Simulation summary

RS-DDH run on AlB4N5 (I-4m2) finished: calculated E_gap = 5.32 eV
DFT (r2SCAN) run on Ga3Y5N8 (C222), with the lattice vectors of Sc5Ga3N8 (remark: doubtful) finished: harmonic average of the effective mass of holes over crystal directions = 0.505 m_e
vdW-DF-cx run on α-CF4, under an applied pressure of 1 GPa finished: calculated direct gap Eg,dir = 9.956 eV
DFT-PBEsol run on Cd2AuAg3Ge2S4Se4 (C2) finished: enthalpy of formation = -0.27 eV/atom
DFT-PBEsol run on double perovskite Cs2AgAsCl6 (Fm-3m), on the lattice of Cs2AgSbCl6 finished: ⟨dNN⟩ = 2.796 angstrom, average As-site bond length (6 nearest neighbors) = 2.533 angstrom
DFT (LDA) run on Mn2WGe (P4/mmm) finished: minimum optical phonon frequency ω_min at the Γ point (imaginary modes negative) = 122.9 cm⁻¹
MGGAC run on IrTaTi2 (Ama2) finished: density of electronic states g(E) within roughly 0.2 eV on either side of the Fermi level = 0.918 states/eV per atom
DD-RSH-CAM run on NbTaSr2N2O4 (P4cc), under an applied pressure of 5 GPa finished: calculated direct gap Eg,dir = 3.275 eV
r2SCAN+rVV10 run on C2N4O4S3 (C2/c), at 3 GPa finished: calculated E_gap = 1.67 eV
MS-PBEl run on Ga2Ta2Fe (P4/mbm) finished: enthalpy of formation = -0.14 eV/atom
HSEsol run on Mg2ZnAl (P63/mmc) finished: calculated E_gap = 0.00 eV
DFT-PBEsol run on Mo2PrSi2C (P4/mmm) finished: power reflection coefficient at 589 nm = 51.45 %, optical constant n at 589 nm = 3.255, absorption index k at 589 nm = 2.952, optical constant n at 193 nm = 1.977, absorption index k at 193 nm = 2.415
DFT (LDA) run on Pd2ZrAg (P63/mmc) finished: enthalpy of formation = -0.44 eV/atom
DFT-PBEsol run on ordered Si0.3Ge0.7 (I-4m2) (remark: doubtful: the gap is so narrow that the bands may be inverted) finished: me* = 0.27 m_e
rVV10 run on C7H5NO5 (P-1) finished: volume = 9.6 Å³ per atom; vs experiment: volume 9.91 Å³/atom (120 K, diffraction)
SevenNet-l3i5 (machine-learned potential) run on PdCo4 (C2/m) finished: volume = 12.0 Å³ per atom